Within r²SCAN, with HSE06's ε∞, ilmenite cobalt metatitanate is found to have a static dielectric constant of 20.7. When it is measured, the static permittivity is 19.5 (ceramic, at microwave frequency).

Within r²SCAN+D3, chalcopyrite zinc silicon diarsenide in No. 122 is found to have a static dielectric constant of 12.4.

Within B3LYP, cubic lead difluoride is found to have a static dielectric constant of 39.0. Measurements on it find a static permittivity of 29.3 (cubic).

wurtzite beryllium monoxide in No. 186 was studied in revPBE, where its static dielectric constant equals 7.5. When it is measured, the static permittivity is 6.7 (ceramic).

cubic perovskite potassium trifluoromagnesate was studied in r²SCAN0, where its static dielectric constant equals 6.0. As measured, it has a static permittivity of 5.98.

calcium tantalum gallium silicate in No. 150 was studied in HSEsol, where its static dielectric constant equals 26.0. In experiments on it, the static permittivity is 16.5 (langasite type, single crystal, along a, 298 K).

tetragonal magnesium difluoride was studied in r²SCANh, where its static dielectric constant equals 5.0. Measurements on it find a static permittivity of 5.5.

Within revPBE, hexagonal cadmium(II) selenide is found to have a static dielectric constant of 11.8. Experimentally, CdSe (P63mc) has a static permittivity of 10.6 (hexagonal, 298 K).

Within DFT-PBE, spinel zinc gallium oxide in No. 227 is found to have a static dielectric constant of 12.0. In the lab, it shows a static permittivity of 9.8 (spinel, ceramic).

Within revPBE+D3, monoclinic GaTe in C2/m is found to have a static dielectric constant of 14.3. In experiments on it, the static permittivity is 9.66 (monoclinic, in the basal plane).

Within r²SCAN+D4, Ca₂ZnSi₂O₇ in No. 113 is found to have a static dielectric constant of 10.5. In the lab, Ca2ZnSi2O7 (P-421m) shows a static permittivity of 11 (polycrystal, microwave measurement).

Within RPBE, zinc telluride in No. 216 is found to have a static dielectric constant of 12.4. Experimentally, it has a static permittivity of 10.1 (300 K).

Within PBE+D3, Ba5Nb4O15 in P-3m1 is found to have a static dielectric constant of 77.8. Measurements on it find a static permittivity of 40 (ceramic, at 16 GHz).

beta-dipotassium chromate was studied in DFT-PBEsol, where its static dielectric constant equals 8.4. In experiments on it, the static permittivity is 7.3 (293 K).

Within HSE06+D3, YAP (yttrium monoaluminate) is found to have a static dielectric constant of 15.5. In experiments on it, the static permittivity is 16 (orthorhombic, at 1 MHz).

Within r²SCAN+D4, cubic scandium(III) oxide in No. 206 is found to have a static dielectric constant of 15.3. Measurements on it find a static permittivity of 14.